rock-salt TiN (Fm-3m) by r2SCAN → room-temperature resistivity 16.8 μΩ-cm; vs experiment: resistivity 25 μΩ cm (rock-salt)
WVC2 (P-3m1) by r2SCAN → room-temperature resistivity 31.1 μΩ-cm
CrB-type NiB, at 9 GPa by PBEsol → room-temperature resistivity 9.1 μΩ-cm; vs experiment: NiB (Cmcm) at ambient pressure: resistivity 50 μΩ cm (298 K)
fcc Ir (No. 225), +3.6% shear strain between [001] and [110] by PBEsol → room-temperature resistivity 4.5 μΩ-cm; vs experiment: unstrained Ir (Fm-3m): resistivity 5.3 μΩ cm (293 K)
L10 TiGa (P4/mmm) by PBEsol → room-temperature resistivity 15.6 μΩ-cm
rock salt HfC (No. 225), -3% uniaxial strain along [001] by PBEsol → room-temperature resistivity 12.2 μΩ-cm; vs experiment: unstrained HfC (Fm-3m): resistivity 37 μΩ cm (298 K)
Ta2Si (I4/mcm) by r2SCAN → room-temperature resistivity 35.2 μΩ-cm; vs experiment: resistivity 124 μΩ cm (293 K)
CaSi2 (No. 141) by PBEsol → room-temperature resistivity 27.5 μΩ-cm; vs experiment: CaSi2 (6-layer polytype, R-3m): resistivity 63 μΩ cm (single crystal, 295 K)
TaNbCN (No. 156) by r2SCAN → room-temperature resistivity 45.9 μΩ-cm
SnN3 (No. 166) by PBEsol (remark: doubtful) → room-temperature resistivity 65.9 μΩ-cm
MAX-phase Ti2CGe, at 12 GPa by PBEsol → room-temperature resistivity 12.1 μΩ-cm; vs experiment: Ti2CGe (211 MAX phase, P63/mmc) at ambient pressure: resistivity 30 μΩ cm (300 K)
TaP (P63/mmc) by r2SCAN → room-temperature resistivity 33.9 μΩ-cm; vs experiment: TaP (I41md): resistivity 77.98 μΩ cm (single crystal, in the basal plane, 300 K, dc transport in a PPMS)